{"compound": "Te2W", "system": "nanosheet", "method": "GGA-PBEsol", "conduction band minimum below the vacuum level [eV]": 3.55}
{"compound": "NaO3Ta", "space_group": "R-3, #148", "method": "GGA-PBE", "remark": "doubtful", "mh* (harmonic average over directions) [mₑ]": 2.385}
{"compound": "antiperovskite OPbSr3", "space_group": "Pm-3m, #221", "method": "revPBE+D3(BJ)", "cell volume per atom [A^3/atom]": 27.3, "lab value": "volume = 27.32 Å³/atom (diffraction)"}
{"compound": "CrSi2", "space_group": "P6422, #181", "method": "MACE-MPA-0 (machine-learned potential)", "elastic stiffness c44 [GPa]": 144.7, "polycrystalline Poisson's ratio ν (Hill average)": 0.225, "longitudinal wave velocity of the polycrystalline aggregate [km s⁻¹]": 8.809, "S-wave velocity of the polycrystalline material [km s⁻¹]": 5.249, "θD^el [K]": 757.8, "lab value": "C44 = 149.1 GPa (single crystal), Poisson's ratio = 0.18, Debye temperature = 793 K (single crystal, from elastic constants, from the single-crystal elastic constants of Nakamura)"}